| Formula | Symmetry | System | Functional | Remark | Calculated band-gap energy [eV] | measured |
|---|---|---|---|---|---|---|
| ordered In0.5Ga0.5N | R3m | uniaxial [0001] strain of -0.5% | HSE06 | - | 1.33 | In0.5Ga0.5N (alloy, wurtzite, P63mc): band gap 1.75 eV (film, 295 K, optical absorption) |
| NiAs-type PtBi | - | - | r2SCAN | - | 0.00 | band gap 0 eV (B8_1, a metal, no gap) |
| Nb2SC MAX phase | P63/mmc | - | PBE | - | 0.00 | band gap 0 eV (a metal, no gap) |
| 3R-AgInO2 | - | at a pressure of 20 GPa | revTPSS | - | 0.42 | AgInO2 (α, delafossite, R-3m) at ambient pressure: band gap 1.9 eV |
| CdCS3 | R-3c | - | HSE06@PBE | - | 1.54 | - |
| intermetallic Li3Au | Fm-3m | uniaxial [001] strain of -1.5% | PBE | - | 0.00 | - |
| tetragonal SiS2 | I-42d | - | PBE | - | 3.24 | - |
| InCuO2 | R-3m | on the lattice of ScCuO2 | PBE0 | - | 2.86 | - |
| tin cadmium selenide (SnCdSe2) | R-3m | - | revPBE | doubtful: the k-points may have missed a band edge, or a crossing of bands | 0.22 | - |
| Ti2HfCN2 | I4/mmm | - | PBEsol | - | 0.00 | - |
| marcasite-type FeSe2 | - | uniaxial [001] strain of +2% | HSEsol | - | 1.56 | unstrained FeSe2 (orthorhombic, Pnnm): band gap 1.0 eV |
| stishovite (SiO2) | P42/mnm | - | PBE | - | 5.41 | optical gap 8.75 eV (single crystal, 290 K, optical absorption threshold) |
| RbN2 | I4/mmm | - | PBE+D3 | - | 0.00 | - |
| B2NP | P-4m2 | +0.5% uniaxial strain along [001] | GW (G0W0 from PBEsol) | - | 1.35 | - |
| rubidium bismuth sulfide (RbBiS2) | R-3m | - | PBEsol | - | 1.32 | band gap 1.36 eV (300 K, thermal gap) |
| SnGeSSe | R3m | +3% (0001) biaxial strain, out-of-plane dimension fixed | optB88-vdW | - | 0.52 | - |
| AuTa | P4/mmm | - | LDA | - | 0.00 | - |
| AlB3N4 | P-4m2 | -2.25% biaxial strain in the (100) plane, other dimensions held | PBE0@PBE | - | 5.14 | - |
| LiBSnO4 | I-4 | - | PBEsol | - | 2.79 | - |
| aluminum nitride (AlN) | - | +1% (0001) biaxial strain | PBE | - | 3.85 | unstrained AlN (wurtzite, P63mc): band gap 6.23 eV |
| intermetallic VFe2Ga | Fm-3m | - | r2SCAN | doubtful: so small a gap may close between the k-points | 0.09 | - |
| cubic CeO2 | - | uniaxial [111] strain of -2% | LAK | - | 2.16 | unstrained CeO2 (Fm-3m): band gap 3.2 eV (approximate value) |
| barium copper selenide (BaCu2Se2) | I4/mmm | at the lattice parameters of BaCu2S2 | PBE0 | - | 1.57 | unstrained BaCu2Se2 (Pnma): band gap 1.63 eV (diffuse reflectance) |
| ZnSiN2 | P3m1 | +1% biaxial strain in the (10-10) plane | PBE+D3(BJ) | - | 0.76 | - |